* OsSe₂ (Pa3̄), -2.4% biaxial strain in the (001) plane: PBEsol DOS within ~0.4 eV of E_F 0.079 states/eV per atom, average of the two in-plane principal stresses (tension taken as positive) -11.47 GPa
* In₅P₃As₂ (I4̄m2), -0.5% uniaxial strain along [100]: GFN1-xTB (tight binding) total energy per atom referenced to zero strain 0.121 meV per atom, stress along the uniaxial loading direction (positive for tension) -0.290 GPa
* L12 Tl₃La (Pm3̄m): PBEsol crystal density 11.34 g/cm³, mean NN distance 3.389 Å, cell length a 4.793 Å, avg. NN distance at the Tl site (12 neighbors) 3.389 Å; vs lab value: a = 4.799 Å (experimental value quoted from Havinga et al. 1970)
* GaIn (Pm3̄m): PBE DOS within ~0.2 eV of E_F 0.422 states/eV per atom, energy relative to the C2/m phase -11.28 meV per atom
* Pb3Zr2SnO9 (Cm): r2SCAN avg. 1NN shell distance (Zr site) 2.098 Å
* CuAu-I AlGaAs₂: PET-OMAD-S (machine-learned potential) Debye temperature from elastic wave velocities 333.7 K
* Cd₂AsI (R3̄m): PET-OMat-S (machine-learned potential) atomic volume 28 Å3/atom
* Sn₂Cu₅Ag (Pm), +2% biaxial strain in the (010) plane, other dimensions held: PBEsol mean NN distance 2.661 Å, shortest Ag nearest-neighbour distance 2.687 Å, maximum first-shell bond length around silver 3.029 Å
* TaLaO₄ (P4̄m2): PBEsol harmonic mean of the directional hole effective masses 6.512 m0
* GaSc₃N₄ (R3̄m): PET-MAD-S 1.6 (machine-learned potential) bulk modulus B_0 215 GPa
* Zr₂SrBaO₆ (Imm2), at 8 GPa: r2SCAN CBM effective mass 0.66 m0
* MoZrCN (P3m1): MACE-MPA-0 (machine-learned potential) formation energy from the elements -0.5 eV atom⁻¹
* InGaAsSb (P3m1), -2.4% biaxial strain in the (0001) plane: PBE strain perpendicular to the (0001) plane 1.182 %
* ZnCd₂S₂Se (P3m1), +4.5% shear strain between [0001] and [1-100]: PET-OMat-S (machine-learned potential) total energy per atom referenced to zero strain 2.775 meV per atom, shearing stress 0.780 GPa
* Fe₄MnV (P6₃mc): PBEsol (remark: doubtful) formation energy from the elements 0.0 eV atom⁻¹
* ReWS₄ (P6̄m2): rev-vdW-DF2 cell length a 3.182 Å, cell length c 12.21 Å, crystal density 7.731 g/cm³, mean NN distance 2.411 Å, shortest W nearest-neighbour distance 2.420 Å, maximum first-shell bond length around tungsten 2.420 Å